Computed values

Calculations on Sc₂InYN₄ (C2/m) with PET-OMat-S (machine-learned potential) yield a lowest Γ-point phonon frequency excluding acoustic modes (imaginary reported as negative) of 113.1 cm-1.

With PBEsol, we obtain for ordered Hf₀.₂₅Zr₀.₇₅Ga (Cm) a lowest Γ-point phonon frequency excluding acoustic modes (imaginary reported as negative) of 70.43 cm-1.

With PBEsol, we obtain for Cd₂MgHg₂ZnS₆ (Cm) (ε_biax = -1% in the (001) plane) a lowest Γ-point phonon frequency excluding acoustic modes (imaginary reported as negative) of 23.87 cm-1.

With HSEsol, we obtain for CdBePH (P3m1) a lowest Γ-point phonon frequency excluding acoustic modes (imaginary reported as negative) of 73.17 cm-1.

Calculations on NbPd (P4/nmm) with PBEsol yield a lowest Γ-point phonon frequency excluding acoustic modes (imaginary reported as negative) of 136.1 cm-1.

Calculations on Co₂Al₂Ge (P-3m1) with SevenNet-0 (machine-learned potential) yield a lowest Γ-point phonon frequency excluding acoustic modes (imaginary reported as negative) of 105.0 cm-1.

Calculations on CaHfIr₂Al (I-4m2) with SOGGA11 yield a lowest Γ-point phonon frequency excluding acoustic modes (imaginary reported as negative) of 102.1 cm-1.

Calculations on TiSiC₂ (P-4m2) with r²SCAN yield a lowest Γ-point phonon frequency excluding acoustic modes (imaginary reported as negative) of 274.7 cm-1, a mean κ_lat (T = 300 K) of 102.8 W m⁻¹ K⁻¹, a lattice thermal conductivity perpendicular to the c axis at 300 K of 120.2 W m⁻¹ K⁻¹, a c-axis phonon thermal conductivity κph at T = 300 K of 67.95 W m⁻¹ K⁻¹ and an isotopically pure lattice thermal conductivity κ_pure at 300 K, averaged over x, y and z of 113.9 W m⁻¹ K⁻¹.

With PET-OMAD-S (machine-learned potential), we obtain for Ta₈Al (I4/mmm) (ε_biax = +1% in the (001) plane) a lowest Γ-point phonon frequency excluding acoustic modes (imaginary reported as negative) of 47.68 cm-1.

Calculations on wolframite-type GaTaO4 (P2/c) (+2.4% biaxial strain in the (001) plane) with r²SCAN yield a lowest Γ-point phonon frequency excluding acoustic modes (imaginary reported as negative) of 108.5 cm-1.

Calculations on Bi₂AsS (R-3m) with optB88-vdW yield a lowest Γ-point phonon frequency excluding acoustic modes (imaginary reported as negative) of 32.71 cm-1.

With CHGNet 0.3.0 (machine-learned potential), we obtain for Co₃Ge (I4/mmm) a lowest Γ-point phonon frequency excluding acoustic modes (imaginary reported as negative) of 47.07 cm-1.

With PET-MAD-S 1.6 (machine-learned potential), we obtain for La3ZnIn2 (P4/mmm) (+0.75% biaxial strain in the (001) plane) a lowest Γ-point phonon frequency excluding acoustic modes (imaginary reported as negative) of 46.00 cm-1.

Calculations on HgMnSe₂ (R3m) with PET-OMat-S (machine-learned potential) (remark: not the ground state) yield a lowest Γ-point phonon frequency excluding acoustic modes (imaginary reported as negative) of 19.24 cm-1.

Measurements on GaAl2N3 (alloy, P63mc) find a refractive index of 2.211 (film, along c, prism coupling at 632.8 nm). Calculations on GaAl₂N₃ (I-4m2) with PBEsol yield a lowest Γ-point phonon frequency excluding acoustic modes (imaginary reported as negative) of 210.1 cm-1, an average electronic part of the relative permittivity of 4.993, a directionally averaged long-wavelength refractive index of 2.235 and a Δn (ne − no) of -0.003.

Calculations on LaBi₄AgS₈ (R3m) with r²SCAN yield a lowest Γ-point phonon frequency excluding acoustic modes (imaginary reported as negative) of 35.37 cm-1.